orthorhombic MgSiN2 (Pna21), +3% biaxial strain in the (010) plane
functional: HSE06@PBE
calculated minimum vertical band gap: 5.472 eV
lab value: MgSiN2 (Pna21): smallest direct gap = 6.35 eV (film, optical transmittance)

tetragonal PbAl2TiO6 (No. 123), at 10 GPa
functional: RPBE
calculated minimum vertical band gap: 1.021 eV

cubic BaCaTi2O6 (No. 225)
functional: r2SCAN
calculated minimum vertical band gap: 2.242 eV

trigonal InAl5N6 (No. 156), -2.4% biaxial strain in the (0001) plane, other dimensions held
functional: LDA
calculated minimum vertical band gap: 1.474 eV

cubic lead titanate
functional: B3LYP
calculated minimum vertical band gap: 3.121 eV

A-type yttrium oxide, on the lattice of Gd2O3
functional: PBE0
calculated minimum vertical band gap: 6.629 eV
lab value: unstrained Y2O3 (Ia-3): band gap = 5.8 eV

trigonal Hf3S4Se2 (No. 164), +1.5% biaxial strain in the (0001) plane, other dimensions held
functional: HSE06@PBE
calculated minimum vertical band gap: 2.360 eV

monoclinic YGa2N3 (No. 8), at 5 GPa
functional: PBE
calculated minimum vertical band gap: 1.292 eV

RbI (rubidium iodide), atomically thin sheet
functional: r2SCAN
calculated minimum vertical band gap: 4.734 eV

tetragonal TaNb2VO10 (No. 81)
functional: PW91
calculated minimum vertical band gap: 2.169 eV

monoclinic SnSiO4 (No. 5), -1.5% biaxial strain in the (100) plane
functional: HSE06@PBE
calculated minimum vertical band gap: 4.202 eV

rhombohedral InGaS3 (No. 161)
functional: GW (G0W0 from PBEsol)
calculated minimum vertical band gap: 1.080 eV
lab value: InGaS3 (P61): band gap = 2.73 eV (imaging spectroscopic ellipsometry)

rhombohedral Ge3SiO8 (No. 148)
functional: PBE
calculated minimum vertical band gap: 1.668 eV

elpasolite CLYC (No. 225)
functional: PBEsol
calculated minimum vertical band gap: 4.849 eV
lab value: band gap = 7.5 eV (estimate from optical spectroscopy)

tetragonal Al2AsSb (No. 115)
functional: GW (G0W0 from PBE)
calculated minimum vertical band gap: 1.393 eV

TiGeO4 (P-4m2)
functional: r2SCAN
calculated minimum vertical band gap: 2.519 eV

rhombohedral GaAlAsSb (No. 160)
functional: HSE06@PBE
calculated minimum vertical band gap: 1.013 eV

tetragonal GaScN2 (No. 115)
functional: GW (G0W0 from PBEsol)
calculated minimum vertical band gap: 3.764 eV

cubic Mg3P2 (magnesium phosphide) (No. 224), +1.5% biaxial strain in the (111) plane, other dimensions held
functional: HSE06@PBE
calculated minimum vertical band gap: 1.844 eV
lab value: unstrained Mg3P2 (Ia-3): band gap = 1.6 eV (approximate value)

monoclinic ZrPtS4 (No. 10), +6.75% shear strain between [010] and [001]
functional: HSE06@PBE
calculated minimum vertical band gap: 1.711 eV

cubic KRbAu2 (No. 225)
functional: HSEsol
calculated minimum vertical band gap: 1.795 eV

hexagonal TlGaS2 (thallium gallium disulfide) (No. 187)
functional: r2SCAN+rVV10
calculated minimum vertical band gap: 0.583 eV
lab value: TlGaS2 (monoclinic, C2/c): smallest direct gap = 2.62 eV (single crystal, low temperature, exciton peak plus estimated exciton binding energy, exciton absorption)

rhombohedral SnGeSeTe (No. 160), +1.12% shear strain between [0001] and [1-100]
functional: PBEsol
calculated minimum vertical band gap: 0.343 eV

tetragonal CsRbClI (No. 99), -2.4% biaxial strain in the (001) plane
functional: PBE0@PBE
calculated minimum vertical band gap: 5.910 eV